{"formula": "cubic cobalt nickel silicide CoNi3Si8", "sg": "Pm-3m", "case": "[001], [110] shear strain component = +6.75%", "xc": "SevenNet-0 (machine-learned potential)", "energy difference ΔE with respect to the unstrained lattice [meV atom⁻¹]": 5.880, "shear stress σ_s [GPa]": 2.219}
{"formula": "rhombohedral indium gallium oxide InGaO3", "sg": "R3c", "case": "+1.6% strain along the [11-20] axis, no transverse cell relaxation", "xc": "SevenNet-l3i5 (machine-learned potential)", "energy difference ΔE with respect to the unstrained lattice [meV atom⁻¹]": 2.608, "uniaxial stress (tension positive) [GPa]": 4.482}
{"formula": "cubic intermetallic Rh2Bi", "sg": "Fm-3m", "xc": "vdW-DF-cx", "DOS near E_F (about ±0.2 eV) [states/eV per atom]": 0.511, "average Fermi velocity [10⁵ m/s]": 5.901, "shear modulus (VRH average) [GPa]": 28.56, "polycrystalline Young's modulus (Hill) [GPa]": 80.08, "second-order elastic constant C11 [GPa]": 172.9, "second-order elastic constant C12 [GPa]": 118.1}
{"formula": "galena (lead sulfide)", "case": "under an applied pressure of 2 GPa", "xc": "PET-MAD-S 1.6 (machine-learned potential)", "average volume per atom [Å^3/atom]": 25.9, "expt.": "PbS (Fm-3m) at ambient pressure: volume = 26.06 Å³/atom (250 K, diffraction)"}